{"compound": "Ta2ZnO6", "space_group": "C2/m, #12", "system": "at 15 GPa", "method": "CHGNet 0.3.0+D3(BJ) (machine-learned potential)", "volume per atom [Å3/atom]": 10.9, "experiment": "Ta2ZnO6 (Pbcn) at ambient pressure: volume = 11.32 Å³/atom (diffraction)"}
{"compound": "GaInCu2Se4", "space_group": "I-42m, #121", "system": "+2.25% uniaxial strain along [001]", "method": "PBE", "volume per atom [Å3/atom]": 24.2}
{"compound": "NiCoMoSi3", "space_group": "R3m, #160", "system": "+0.8% biaxial strain in the (0001) plane", "method": "PET-OMAD-S (machine-learned potential)", "volume per atom [Å3/atom]": 13.4}
{"compound": "GaInPSb", "space_group": "Pmm2, #25", "system": "-1.2% biaxial strain in the (100) plane", "method": "r2SCAN", "volume per atom [Å3/atom]": 26.7}
{"compound": "fcc Fe", "space_group": "Fm-3m", "method": "PBEsol", "remark": "not the ground state; doubtful", "volume per atom [Å3/atom]": 9.9, "experiment": "volume = 11.58 Å³/atom (diffraction)"}
{"compound": "Zn3Mg2O5", "space_group": "I-4m2, #119", "system": "at 6 GPa", "method": "MACE-MPA-0+D3(BJ) (machine-learned potential)", "volume per atom [Å3/atom]": 11.5}
{"compound": "LiInO2", "space_group": "I41/amd", "system": "-2.4% biaxial strain in the (001) plane", "method": "PET-OMat-S (machine-learned potential)", "volume per atom [Å3/atom]": 11.4}
{"compound": "kagome Sn6Mn6Lu", "method": "PET-OMat-S (machine-learned potential)", "volume per atom [Å3/atom]": 17.8}
{"compound": "Ni2CoSi6", "space_group": "Immm, #71", "method": "SevenNet-0 (machine-learned potential)", "volume per atom [Å3/atom]": 13.2}
{"compound": "ZnMnSe2", "space_group": "R3m, #160", "method": "MACE-MPA-0 (machine-learned potential)", "remark": "not the ground state", "volume per atom [Å3/atom]": 24.9}
{"compound": "quartz-type AlAsO4", "system": "+1.5% biaxial strain in the (0001) plane", "method": "SevenNet-l3i5+D3(BJ) (machine-learned potential)", "volume per atom [Å3/atom]": 14.0, "experiment": "unstrained AlAsO4 (P3121): volume = 13.66 Å³/atom (diffraction)"}
{"compound": "Mo2IrCu", "space_group": "Pmm2", "system": "at 4 GPa", "method": "PBEsol", "volume per atom [Å3/atom]": 13.8}
{"compound": "NiCo3Si8", "space_group": "Cmmm, #65", "system": "-1.6% biaxial strain in the (001) plane", "method": "GFN1-xTB (tight binding)", "volume per atom [Å3/atom]": 13.7}
{"compound": "2H delafossite AlCuO2", "method": "PBEsol", "volume per atom [Å3/atom]": 9.9, "experiment": "volume = 9.99 Å³/atom (diffraction)"}
{"compound": "Zn3SSe2", "space_group": "P3m1, #156", "method": "PBEsol", "volume per atom [Å3/atom]": 21.3}
{"compound": "Cd3Hf", "space_group": "I4/mmm, #139", "method": "r2SCAN", "volume per atom [Å3/atom]": 20.8}
{"compound": "SrHF", "space_group": "F-43m, #216", "system": "+1.5% biaxial strain in the (001) plane", "method": "PET-OMAD-S+D3(BJ) (machine-learned potential)", "volume per atom [Å3/atom]": 15.8}
{"compound": "CaSO4", "space_group": "F-43m", "method": "PBEsol", "volume per atom [Å3/atom]": 25.2, "experiment": "CaSO4 (Cmcm): volume = 12.73 Å³/atom (diffraction)"}
{"compound": "GaBNP", "space_group": "P-6m2", "method": "PBE+D3(BJ)", "volume per atom [Å3/atom]": 14.8}
{"compound": "ReSb4", "space_group": "P-1, #2", "system": "+1% biaxial strain in the (100) plane", "method": "PET-OMat-S (machine-learned potential)", "volume per atom [Å3/atom]": 27.5}
{"compound": "VNi2Ba2F12", "space_group": "P-1, #2", "method": "PBE+U", "volume per atom [Å3/atom]": 14.0}
{"compound": "AlNb3C2", "space_group": "P63/mmc, #194", "method": "PBE", "volume per atom [Å3/atom]": 13.5}
{"compound": "rock-salt ZrN", "method": "PW91", "volume per atom [Å3/atom]": 12.1, "experiment": "volume = 11.99 Å³/atom (diffraction)"}
{"compound": "HfTiV2Si4", "space_group": "Pm", "method": "PET-OMat-S (machine-learned potential)", "volume per atom [Å3/atom]": 14.6}